Computed values

orthorhombic Ti₂ZnN (Cmcm, orthorhombic), (001) facet, 6.2 Å film
functional: DFT (LDA)
theoretical band gap: 0.00 eV

ScIBr (P21/m), sheet, 2 layers
functional: rVV10
remark: doubtful: the cells may differ in a second way, such as a distortion that only some of them made, so their differences needn't come from the stated change
density of states within about 0.2 eV of the Fermi level: 0.750 states/eV per atom

InGa2B2Sb5 (R3m), (11-20) surface, 4.1 Å film
functional: DFT-HSE06
ionization energy: 5.42 eV

hexagonal Ti₆PtTe₂ (P-62m, hexagonal), neutral V_Ti center (11-fold site), 27-atom cell
functional: DFT-PBEsol
density of states within about 0.4 eV of the Fermi level: 0.913 states/eV per atom

LaRhZn11 (P-1), neutral Zn vacancy (next to 2 La, 1 Rh and 9 Zn), 26-atom cell, from the pure elements
functional: DFT-r2SCAN
formation energy: 1.00 eV

RuCoCuAl (F-43m), (110) surface, 6.1 Å film
functional: MACE-MPA-0 (machine-learned potential)
remark: doubtful: the cell's symmetry or starting geometry may have kept it from a lower structure
surface energy: 1.96 J/m²

SrBiO3 (R3)
functional: DFT-PBEsol
volume: 16.3 Å³ per atom
measured: SrBiO3 (P21/c): volume = 15.38 Å³/atom (diffraction)

Sn2HfF8 (C2/m), sheet, 1 layer
functional: rVV10
mean distance to the nearest neighbour: 2.068 Å
height between the outermost atoms: 3.125 Å
lattice constant a: 7.544 Å
lattice constant b: 9.613 Å

monoclinic Sc₂In₃AlN₆ (P2/m, monoclinic), Pb_In center (site 1 of 2), 1 in 6
functional: SevenNet-l3i5+D3(BJ) (machine-learned potential)
substitution energy: 1.94 eV

trirutile magnesium tantalate, Na_Mg center, 1 in 4
functional: DFT-HSE06
theoretical widest gap near the Fermi level: 4.183 eV
theoretical gap between filled and empty levels: 0.000 eV
measured: MgTa2O6 (P42/mnm): optical gap = 4.28 eV (at an unstated temperature, from the absorption edge in transmission, on a single crystal)

trigonal InGa₂N₂As (P3m1, trigonal)
functional: DFT-HSE06
density of states within about 0.2 eV of the Fermi level: 0.070 states/eV per atom

monoclinic W₅MoIr₅Cu (Pm, monoclinic), vanadium substituting for W (site 5 of 5), 1 in 10
functional: HISS
density of states within about 0.4 eV of the Fermi level: 0.454 states/eV per atom

Hf2NbCr2N5 (R3m), C substituting for N (next to 3 Hf and 3 Nb), 1 in 20
functional: PBEsol+DMFT
largest lasting moment of a d shell in the paramagnet: 2.736 μB
largest instantaneous moment of a d shell: 2.991 μB

rhombohedral HfTi₆Sn₄ (R-3m, rhombohedral)
functional: DFT-HSE06
theoretical band gap: 0.00 eV

trigonal PbZnS₂ (P3m1, trigonal), P_S center (site 4 of 4), 1 in 16
functional: PET-OMat-S (machine-learned potential)
remark: doubtful: it includes the strain energy of another functional's geometry
substitution energy: 1.15 eV

tetragonal Ti₃AuAl₂ (P4/mmm, tetragonal), neutral Al_Au center, 24-atom cell
functional: DFT-PBEsol
density of states within about 0.4 eV of the Fermi level: 0.936 states/eV per atom